Computed values

GaAlNAs (P3m1), (11-20) surface, 3.6 Å film
functional: PBEsol+D3
remark: doubtful: it includes the strain energy of another functional's geometry
E_surf: 0.46 J/m²

PtSn4(110) surface (Ccce), 5.6 Å film
functional: r2SCAN meta-GGA
nearest-neighbor distance averaged over all atoms: 2.683 Å
separation of the film's two opposite outermost atomic planes: 4.671 Å
shortest nearest-neighbor distance: 2.661 Å

ZrTiSn2Se8 (P2/m), sheet, 1 layer
functional: PBE+D3(BJ)
formation energy from the elements: -0.63 eV per atom

MnHgTe2 (R3m), (11-20) surface, 9.1 Å film
functional: DFT (PBEsol)
remark: not the ground state
largest atomic spin magnetic moment: 4.162 Bohr magnetons

stage-2 lithiated graphite (LiC12), nanosheet, 2 layers
functional: PBE+D3(BJ)
nearest-neighbor distance averaged over all atoms: 1.500 Å
height difference Δz between the highest and lowest atoms: 10.71 Å
mean spacing of neighbouring layers: 7.007 Å

KLaO2 (R-3m)
functional: PBE0
theoretical widest DOS gap near the Fermi level EF: 6.003 eV
theoretical gap between the highest occupied and lowest unoccupied levels: 6.003 eV

NbSSe (R3m)
functional: DFT (PBE)
remark: doubtful: it includes the strain energy of another functional's geometry
formation energy from the elements: -0.93 eV per atom

ordered Si0.5Ge0.5 (P3m1), neutral Ge vacancy, 36-atom cell
functional: DFT-LDA
average nearest-neighbor outward relaxation at the defect site: -0.307 Å
largest host-atom relaxation distance: 0.312 Å

wurtzite GaN (P63mc), (10-10) surface, 11.0 Å film
functional: PBE0@PBE
CBM depth below vacuum: 3.35 eV
experiment: electron affinity 4.06 eV ((10-10) face, scanning tunnelling spectroscopy in vacuum)

ordered Ta0.5Nb0.5C(11-20) surface (P-6m2), 7.4 Å film
functional: DFT (PBE)
nearest-neighbor distance averaged over all atoms: 2.086 Å
separation of the film's two opposite outermost atomic planes: 6.000 Å
shortest nearest-neighbor distance: 2.027 Å

CrNi3 (I4/mmm)
functional: DFT (PBEsol)
remark: not the ground state
a-axis lattice constant: 3.456 Å
unit-cell parameter c: 7.050 Å
volumetric mass density: 8.995 g/cm^3
nearest-neighbor distance averaged over all atoms: 2.444 Å
shortest nearest-neighbor distance: 2.444 Å

ordered Li2Ge0.5Si0.5S3 (Cm), neutral Li vacancy (site 1 of 2), 36-atom cell, from the pure elements
functional: PET-OMat-S (machine-learned potential)
ΔEf: 3.26 eV

fct CoPt(110) surface, 5.6 Å film
functional: DFT (PBEsol)
DOS within ~0.2 eV of EF: 1.698 states/eV per atom
electron spin polarization in an energy window around EF: -66.47 %
largest atomic spin magnetic moment: 2.028 Bohr magnetons

LiBaGaP2 (I-4m2)
functional: DFT (PBE)
remark: doubtful: it includes the strain energy of another functional's geometry
formation energy from the elements: -0.80 eV per atom

Sb2SeTe2 (R3m), nanosheet, 2 layers
functional: HSE06 hybrid DFT
theoretical lowest direct bandgap: 0.598 eV
experiment: bulk Sb2SeTe2 (alloy, R-3m): band gap 0.38 eV (4.2 K, infrared transmission)

Fe2NiO3, film, in (001) orientation,, about 13 Å thick
functional: DFT (PBEsol)
DOS within ~0.2 eV of EF: 0.729 states/eV per atom
electron spin polarization in an energy window around EF: -83.38 %
largest atomic spin magnetic moment: 3.591 Bohr magnetons

CoNiSi4 (R-3m), As substituting for Si (10-fold site), 6.25% As
functional: DFT-LDA
DOS within ~0.4 eV of EF: 0.206 states/eV per atom

Zr2N2O(001) surface (Pnma), 16.8 Å film
functional: WC
IP: 4.77 eV

ordered Ge0.4Si0.6(110) surface (C2/m), 7.7 Å film, hydrogen-capped
functional: DFT (PBE)
IP: 4.82 eV

Ti2AlC MAX phase (P63/mmc), (11-20) surface, 7.6 Å film
functional: DFT (PBEsol)
DOS within ~0.2 eV of EF: 0.806 states/eV per atom

AgCuBr2 (P3m1), (11-20) surface, 6.3 Å film
functional: DFT-LDA
theoretical lowest direct bandgap: 1.467 eV

ordered Hf0.5Ti0.5VO4 (Pm)
functional: DFT (PBE)
remark: doubtful: it includes the strain energy of another functional's geometry
formation energy from the elements: -2.70 eV per atom

Ga2CO (P3m1)
functional: BLYP
DOS within ~0.2 eV of EF: 0.131 states/eV per atom

ordered Mg0.25Cd0.25Zn0.5S(11-20) surface (P3m1), 9.8 Å film
functional: PBE+D3(BJ)
remark: doubtful: it includes the strain energy of another functional's geometry
E_surf: 0.58 J/m²

GeSi5 (I-4m2), neutral Cu interstitial, 30-atom cell
functional: RPBE
theoretical widest DOS gap near the Fermi level EF: 0.343 eV
theoretical gap between the highest occupied and lowest unoccupied levels: 0.000 eV

ordered ZrS0.5Se1.5 (Cm)
functional: rev-vdW-DF2
harmonic average of the effective mass of holes over crystal directions: 0.331 m0

NbW3Se8 (Pmm2)
functional: GFN1-xTB (tight binding)
DOS within ~0.4 eV of EF: 0.302 states/eV per atom
G_Hill: 32.98 GPa
VRH Young's modulus: 82.13 GPa
highest phonon frequency at q = 0 for the cell used in the calculation: 303.1 cm⁻¹
ν (Hill average): 0.245

ordered Sb2S1.5Se0.5Te, neutral Te vacancy (6-fold site) in a sheet, 20-atom cell
functional: DFT (PBE)
remark: doubtful
work function: 4.51 eV

LaTi3Si4 (Pm), neutral Si vacancy (site 3 of 4), 32-atom cell, from the pure elements
functional: PET-OMat-S (machine-learned potential)
ΔEf: 2.67 eV

ordered Sn0.25Ge0.75S2 (I-42m)
functional: r2SCAN+D3(BJ)-ATM
orientationally averaged electronic relative permittivity εr,∞: 5.583
direction-averaged n(0): 2.363

Zr3Nb2Ga3 (P63/mcm), Cd substituting for Ga, 1 in 12
functional: DFT (PBEsol)
a-axis lattice constant: 7.970 Å
unit-cell parameter c: 5.373 Å
⟨dNN⟩ (dopant site, 11-fold coordination): 2.916 Å
per-atom volume change ΔV/V0: 0.799 %

ordered Ga0.875Al0.125N (Cm), P on the N site (site 2 of 6), 1 in 24
functional: DFT (PBEsol)
substitutional energy: 2.29 eV